crystal & space group & case & method & remark & result & lab value \\
\hline
orthorhombic HfZrN & Cmmm & same cell size and shape as HfTiN & vdW-DF-cx & - & calculated band gap 0.00 eV & - \\
hexagonal Re3Co3Pt2 & P-6m2 & applied [11-20]–[0001] shear of +2.25% & DFT-LDA & - & density of states within about 0.2 eV of the Fermi level 1.044 states/eV per atom; spin polarisation near the Fermi level -23.18 %; largest spin moment on one atom 0.697 μB & - \\
CoPd2Au2Cu & Pm & +1% biaxial strain in the (001) plane & PET-OMat-S (machine-learned potential) & - & volume 15.3 Å³ per atom & - \\
hexagonal AgInPb2 & P-6m2 & - & DFT (r2SCAN) & - & volume 28.2 Å³ per atom & - \\
orthorhombic Al3As2Sb & Imm2 & - & DFT (PBEsol) & without LO-TO splitting & highest zone-center phonon 350 cm⁻¹ & - \\
Ba2TiMnO6 & Fm-3m & - & DFT (PBEsol) & not the ground state & density 6.537 g/cm³; mean distance to the nearest neighbour 2.105 Å; lattice constant a 7.836 Å; mean distance from the Ba site to its 12 nearest neighbours 2.770 Å & - \\
orthorhombic SiGeC14 & Imm2 & (100) plane strained biaxially by +1.5%, remaining dimensions unchanged & DFT (PBE) & doubtful & energy relative to the unstrained cell 7.987 meV/atom & - \\
orthorhombic TaSiCSn & Pmn2_1 & - & MACE-MPA-0 (machine-learned potential) & doubtful: it relaxed to a cell whose proportions differ from the given one's by over 8% & bulk modulus 131 GPa & - \\
Al3PAs2 & Imm2 & - & DFT (PBE) & - & formation energy -0.54 eV per atom & - \\
hexagonal PdSb & P6_3/mmc & initially wurtzite & LDA (VWN) & doubtful & mean Fermi velocity 6.411 10⁵ m/s & - \\
tetragonal Na2PtH4 & I4/mmm & (100)-plane biaxial strain: +1.5% & DFT (PBEsol) & - & volume 13.1 Å³ per atom & unstrained Na2PtH4 (I4/mmm): volume 13.49 Å³/atom (diffraction) \\
C40 TaSi2 & - & (11-20)-plane biaxial strain: -2.25% & DFT (r2SCAN) & - & density of states within about 0.2 eV of the Fermi level 0.294 states/eV per atom & - \\
1T-HfSe2 & P-3m1 & - & PET-MAD-S 1.6+D3(BJ) (machine-learned potential) & - & lowest optical phonon at the zone centre (negative if imaginary) 112.8 cm⁻¹ & - \\
Nb2WMo & Pmm2 & - & DFT (PBEsol) & - & density of states within about 0.2 eV of the Fermi level 0.601 states/eV per atom & - \\
trigonal Ga6P3As2Sb & P3m1 & - & GFN1-xTB (tight binding) & - & elastic constant C44 24.46 GPa; Poisson's ratio (Hill average) 0.300; Vickers hardness (empirical estimate) 4.365 GPa; longitudinal speed of sound in a polycrystal 4.739 km/s; transverse speed of sound in a polycrystal 2.530 km/s; elastic Debye temperature 291.8 K & - \\
trigonal Al3InGa2N6 & P3m1 & - & optB88-vdW & doubtful: it includes the strain energy of another functional's geometry & formation energy -1.10 eV per atom & - \\
orthorhombic Hf2N2O & Cmcm & same cell size and shape as Ti2N2O & optB86b-vdW & - & hole mass (harmonic mean over directions) 0.473 m_e & - \\
ReMoSe4 & - & two-dimensional crystal & DFT (PBEsol) & - & density of states within about 0.2 eV of the Fermi level 0.472 states/eV per atom & - \\
famatinite Cu3SbS4 & - & (001)-plane biaxial strain: -0.75% & MACE-MPA-0 (machine-learned potential) & - & energy relative to the unstrained cell 0.407 meV/atom; mean in-plane stress, positive in tension -0.436 GPa & - \\
rhombohedral InGa & R-3m & - & DFT (PBE) & doubtful: it includes the strain energy of another functional's geometry & energy relative to the CsCl type structure 8.96 meV/atom & - \\
tetragonal HfAl & P4/mmm & same cell size and shape as TiAl & DFT (r2SCAN) & - & elastic constant C13 153.5 GPa; elastic constant C33 262.3 GPa; elastic constant C44 162.6 GPa; Poisson's ratio (Hill average) 0.294; longitudinal speed of sound in a polycrystal 5.502 km/s; transverse speed of sound in a polycrystal 2.971 km/s & - \\
orthorhombic ZrVSi2 & Pmn2_1 & applied [001]–[010] shear of +3.6% & DFT-LDA & - & mean distance to the nearest neighbour 2.474 Å; shortest distance from Zr to its first shell of neighbours 2.628 Å; longest distance from Zr to its first shell of neighbours 2.930 Å & - \\
trigonal Hg3Zn3S5Se & P3m1 & - & MACE-MPA-0+D3(BJ) (machine-learned potential) & - & bulk modulus 61 GPa & - \\
hexagonal HfNi6Ge3Si3 & P-6m2 & (0001)-plane biaxial strain: -1.5% & DFT (PBE) & - & calculated band gap 0.00 eV & - \\